| crystal | symmetry | system | functional | remark | result | experimental value |
|---|---|---|---|---|---|---|
| orthorhombic Al3PAs2 | Imm2, #44 | uniaxial [010] strain of -1% | PBEsol | - | minimum optical phonon frequency ω_min at the Γ point (imaginary modes negative) 91.10 cm⁻¹; mean electronic dielectric constant ε_∞ 9.109; n_∞ (orientational average) 3.018 | - |
| Ti3Sn | Pm-3m | +1.5% uniaxial strain along [001], other dimensions held | SevenNet-l3i5 (machine-learned potential) | without LO-TO splitting | highest Γ-point phonon frequency 184 cm⁻¹ | - |
| ZrMoSi2 | Pmm2 | - | SevenNet-l3i5 (machine-learned potential) | doubtful: it relaxed to a cell whose proportions differ from the given one's by over 8% | minimum optical phonon frequency ω_min at the Γ point (imaginary modes negative) 115.0 cm⁻¹ | - |
| monoclinic Ga2SrAs2 | P21/c, #14 | - | PBEsol | - | calculated band gap 0.94 eV | - |
| CsHgBr3 | Pm-3m | - | LDA | - | cell volume per atom 32.7 Å³/atom | volume 38.42 Å³/atom (diffraction) |
| B2 RuSc | - | P = 12 GPa | PBE | - | cell volume per atom 15.4 Å³/atom | RuSc (Pm-3m) at ambient pressure: volume 16.43 Å³/atom (diffraction) |
| hexagonal MoPF | P-6m2, #187 | - | rev-vdW-DF2 | - | density of states within about 0.2 eV of the Fermi energy 1.049 states/eV per atom | - |
| monoclinic Al3PAsSb | Cm, #8 | - | PBE+D3(BJ) | doubtful | m_h* (harmonic average over directions) 0.411 m_0 | - |
| tetragonal TiNbSr2O6 | P4/mmm, #123 | P = 8 GPa | r²SCAN | - | density of states within about 0.2 eV of the Fermi energy 0.184 states/eV per atom | - |
| tetragonal RuZrSr2O6 | P4/mmm, #123 | initial symmetry P4mm | r²SCAN | - | total magnetic moment per atom 0.21 μB per atom | - |
| Cr3Si-type AlNb3 | - | - | revPBE | doubtful: the average over energy may be far from the value at the Fermi level itself, and can even change the other way | density of states within about 0.2 eV of the Fermi energy 1.571 states/eV per atom | - |
| orthorhombic WVO5 | Amm2, #38 | - | LAK | doubtful: it includes the strain energy of another functional's geometry | ΔE_f -2.44 eV/atom | - |